First-principles data

RuWN (Imma)
functional: optB88-vdW
electronic DOS in a window of about ±0.2 eV centered on the Fermi energy: 0.628 states/eV per atom

ScAs3Se4Te2 (Cm)
functional: r2SCAN
calculated smallest direct gap: 0.562 eV

orthorhombic Ti2Ta (Cmcm)
functional: OFR2
formation enthalpy: 0.09 eV atom⁻¹

tetragonal ZnAl2Se4 (I-42m), +2% biaxial strain parallel to (110), zero out-of-plane strain
functional: HISS
calculated smallest direct gap: 3.334 eV
E_strain: 6.751 meV atom⁻¹
average in-plane stress (σ_xx + σ_yy)/2 (tensile > 0): 2.171 GPa
experimental value: unstrained ZnAl2Se4 (I-4): band gap = 3.52 eV (13 K, optical energy gap)